Computed values

With r2SCAN, we obtain for Sr₃Pd₂Sn₂ (Pbcm) a volume of 28.0 Å³/atom. With r2SCAN, we obtain for NbSiP (P4/nmm) a volume of 15.2 Å³/atom. Calculations on La2GeAt2 (R-3m) with r²SCAN+rVV10 yield a volume of 38.8 Å³/atom. Calculations on Mg₈In₃ (C2/m) with r2SCAN yield a volume of 22.4 Å³/atom. Calculations on La₂Pd₂Zn (P4/mbm) with r2SCAN yield a volume of 23.7 Å³/atom. Calculations on MgZrZn₄ (P6/mmm) with r2SCAN yield a volume of 16.8 Å³/atom. With r2SCAN, we obtain for Ag₂As₃ (C2/m) a volume of 23.0 Å³/atom. Calculations on Ti₅Pd₅Cu₂ (C2/m) with r2SCAN yield a volume of 14.9 Å³/atom. Calculations on ZrNi₂Sn₂ (P4/nmm) with r2SCAN yield a volume of 17.9 Å³/atom. With r2SCAN, we obtain for ScHfTi2As2 (I4mm) a volume of 17.5 Å³/atom. Calculations on MnIrBr₆ (P3̄1m) with r²SCAN+U+rVV10 yield a volume of 27.9 Å³/atom. Calculations on La2Au4GeBi (P-3m1) with r2SCAN yield a volume of 24.1 Å³/atom. With r2SCAN, we obtain for Zr₄RhCd (P4/mmm) a volume of 20.9 Å³/atom. With r²SCAN+rVV10, we obtain for Cs₂Sm₂USe₆ (C2/m) a volume of 35.6 Å³/atom. Calculations on KPbPu₂Br₈ (P2/m) with r²SCAN+rVV10 yield a volume of 36.3 Å³/atom. Calculations on PrMgNi4H4 (Pmn21) with r2SCAN yield a volume of 10.2 Å³/atom. Calculations on La₆Zn₂₃Ge (Fm3̄m) with r2SCAN yield a volume of 19.0 Å³/atom. Calculations on Mo₅NiRh₆ (Immm) with r2SCAN yield a volume of 14.1 Å³/atom. Calculations on Sc₃Cu₈Ag (P3m1) with r2SCAN yield a volume of 14.3 Å³/atom. With r2SCAN, we obtain for La₆Rh₄Pd (I4̄2m) a volume of 25.6 Å³/atom. With r2SCAN, we obtain for SrAg₄P₂ (R3̄m) a volume of 19.9 Å³/atom. Calculations on MgMn₂Au₉ (P4/mmm) with r2SCAN yield a volume of 17.2 Å³/atom. Calculations on V₆Mo₅Fe (Immm) with r2SCAN yield a volume of 14.0 Å³/atom. Calculations on KPbDyBr6 (P-31c) with r²SCAN+rVV10 yield a volume of 36.5 Å³/atom. Calculations on BaRuAl₃ (Pm3̄m) with r2SCAN yield a volume of 22.5 Å³/atom. With r2SCAN, we obtain for HfTi₂Ni₃PdAs₄ (Pm) a volume of 15.5 Å³/atom. Calculations on CsSnAsBr₆ (P312) with r²SCAN+rVV10 yield a volume of 40.1 Å³/atom. As measured, C10H24Ga2I6P2 (P-1) has a volume of 14.84 Å³/atom (120 K, diffraction). Calculations on C₁₀H₂₄Ga₂I₆P₂ (P1̄) with r²SCAN+rVV10 yield a volume of 14.6 Å³/atom. With r²SCAN+rVV10, we obtain for BaAg₂SnSe₂S₂ (C2) a volume of 26.3 Å³/atom. With r2SCAN, we obtain for CoNiPt₂ (P4/mmm) a volume of 13.2 Å³/atom. Calculations on CsTl₂Mn₃Cl₉ (R3̄m) with r²SCAN+U+rVV10 yield a volume of 25.9 Å³/atom. Calculations on CaLa₂Cu₄Si₄ (Immm) with r2SCAN yield a volume of 19.0 Å³/atom.